First-principles data

compound, symmetry, case, functional, remark, result, expt.
NaTl2LuF6, I4/m, -, HSE06, -, net magnetic moment μ 0.00 μB per atom, -
MnCuP, "Pnma, orthorhombic", -, PBE, -, maximum on-site magnetic moment 2.97 μ_B; magnetisation μ_0M 0.00 T; modulus of the electron spin polarization P(E_F) 0.0 %; energy by which FM order is favored over the best competing order -181 meV per magnetic atom, -
WB, P213, -, PBE, -, crystal density 14.15 g cm⁻³; decomposition energy (negative if stable) 523 meV/atom; E_coh 7.17 eV atom⁻¹; N(E_F) 0.52 per eV per atom, "WB (tetragonal, I41/amd): density 15.5 g/cm³, cohesive energy 7.73 eV per atom (atomization energy from thermochemical data at 298 K)"
(NH4)2CoCl6, I4/m, -, r2SCAN+rVV10, -, maximum on-site magnetic moment 0.98 μ_B; magnetisation μ_0M 0.00 T; energy by which FM order is favored over the best competing order -2 meV per magnetic atom, -
NaMnO2, C2/c, element: Mn, r2SCAN+U+V, -, "average U value from linear response theory with r²SCAN 6.19 eV; mean linear-response V (metal–ligand, r2SCAN) 1.06 eV", -
LiCa₃Ag₂As₃, "Amm2, orthorhombic", -, PBE, -, V/N 21.4 Å3/atom, -
TlSbF₄, "P2₁/c, monoclinic", -, r2SCAN, -, V/N 17.8 Å3/atom, volume 18.04 Å³/atom (diffraction)
BaYbCdSb₂, "Cmc2₁, orthorhombic", -, r2SCAN, -, V/N 32.9 Å3/atom, -
LuAgSn, "P-62m, hexagonal", -, r2SCAN, -, shear modulus G 44 GPa; elastic modulus (E) 111 GPa, -
Co₂AsO₆, "C2/m, monoclinic", element: Li, r2SCAN+U, -, average binding energy of interstitial Li 4.76 eV atom⁻¹; average lithium insertion voltage 4.76 V; volumetric strain ΔV/V_0 due to filling with Li 4.6 %; moles of Li atoms taken up per mole of host formula units 1; energy of the Li-filled structure relative to competing phases 33 meV/atom, -
Gd₂CuP₂, "P6₃/mmc, hexagonal", -, r2SCAN, -, V/N 20.0 Å3/atom, -
KEuCl₃, "R-3, rhombohedral", -, r2SCAN+rVV10, -, crystal density 3.05 g cm⁻³; decomposition energy (negative if stable) 63 meV/atom; E_coh 4.02 eV atom⁻¹, -
LiFePt₂, "I4/mmm, tetragonal", -, r2SCAN, -, formation energy -0.50 eV atom⁻¹, -
FeVO(PO₄), "P-1, triclinic", -, r2SCAN+U, the magnetic order is undecided, net magnetic moment μ 0.50 μB per atom, -
Ba₃P₁₄, "P-1, triclinic", -, r2SCAN+rVV10, -, formation energy -0.56 eV atom⁻¹, -
Ca₂NbNi₃Sb₃, "Imm2, orthorhombic", -, PBE, -, crystal density 6.39 g cm⁻³; E_coh 4.25 eV atom⁻¹, -
Zr₃NiSi₃, "C2/m, monoclinic", -, r2SCAN, -, net magnetic moment μ 0.00 μB per atom, -
Cs₂NaGaF₆, "Fm-3m, cubic", -, HSE06, -, theoretical minimum vertical gap between the valence and conduction bands 8.56 eV, -
SrAlTaO₅, "C2/c, monoclinic", -, r2SCAN, -, net magnetic moment μ 0.00 μB per atom, -
K₄H₃(BH₄), "R3m, rhombohedral", -, r2SCAN+rVV10, -, net magnetic moment μ 0.00 μB per atom, -
Mg₃AlN₃, "P2/m, monoclinic", -, r2SCAN, -, V/N 11.8 Å3/atom, -
PdSe₂I₆, "P-1, triclinic", -, r2SCAN+rVV10, -, crystal density 5.15 g cm⁻³; E_coh 2.14 eV atom⁻¹, -
La₁₀Ru₄I₅, "Pm, monoclinic", -, r2SCAN+rVV10, -, V/N 34.0 Å3/atom, -
CsVI₃, "P6₃/mmc, hexagonal", -, PBE+U, -, net magnetic moment μ 0.00 μB per atom, -